IrRhCuSi (F-43m)
functional: hybrid DFT (HSE06)
DOS within ~0.2 eV of EF: 0.231 states/eV per atom
average electron speed at the Fermi level: 9.235 10⁵ m/s
VRH shear modulus G: 98.13 GPa
E_Hill: 262.5 GPa
C11: 400.3 GPa
C12: 204.2 GPa

LiSrP (P-6m2), +2.4% biaxial strain in the (11-20) plane
functional: DFT-PBEsol
energy difference ΔE with respect to the unstrained lattice: 7.843 meV/atom
mean in-plane stress σ∥ (positive = tensile): 2.282 GPa

barium metavanadate (C2/m)
functional: DFT-PBEsol
remark: without LO-TO splitting
highest phonon wavenumber at q = 0 (without LO–TO splitting): 986 1/cm

Rb4AuBr3 (Cmmm)
functional: GAM
me*: 0.58 m_e

NaLi3Be2Te2S2 (Cm)
functional: DFT (r2SCAN)
remark: doubtful: the cell and its end members may not have kept one structure
ΔH_mix relative to NaLi3Be2S4 (Cm) and NaLi3Be2Te4 (Cm): 22.20 meV/atom

NbNiPt2 (Pmmn)
functional: BLYP
calculated VBM–CBM gap: 0.00 eV

Ti3TaAl2C2 (P3m1), same cell size and shape as Ti3TaIn2C2
functional: r2SCAN+D3(BJ)-ATM+SOC
calculated VBM–CBM gap: 0.00 eV

La2Cl3I3 (P-6)
functional: DFT-PBEsol
εs: 10.6

Sc2GeS4 (C2/m)
functional: DFT-PBEsol
heat of formation: -1.45 eV per atom

LiAgZnIn (F-43m)
functional: hybrid DFT (HSE06)
average volume per atom: 17.3 Å³/atom

Cd5ZnSeS3Te2 (Cm), biaxially strained by -1% in the (010) plane
functional: DFT (r2SCAN)
average volume per atom: 27.7 Å³/atom

Hg3ZnS2Te2 (Pmm2), biaxially strained by -1.2% in the (001) plane
functional: r2SCAN+D3(BJ)
energy difference ΔE with respect to the unstrained lattice: 1.207 meV/atom
mean in-plane stress σ∥ (positive = tensile): -0.574 GPa

Li3Rh6SiGe2 (Immm)
functional: PET-MAD-S 1.6 (machine-learned potential)
average volume per atom: 12.3 Å³/atom

2H-molybdenum ditelluride, uniaxially strained by -0.5% along [1-100]
functional: rVV10
average volume per atom: 26.5 Å³/atom
measured: unstrained MoTe2 (P63/mmc): volume 24.96 Å³/atom (diffraction)

SrCaRh3Mg (R3m)
functional: hybrid DFT (HSE06)
ω_max(Γ) of the simulation cell: 318.5 1/cm
ΔH_mix relative to Ca2Rh3Mg (R-3m) and Sr2Rh3Mg (R-3m): 9.094 meV/atom

NaAgIn2S2Te2 (C2)
functional: hybrid DFT (HSE06)
vt (polycrystal): 1.623 km s⁻¹
θD^el: 174.1 K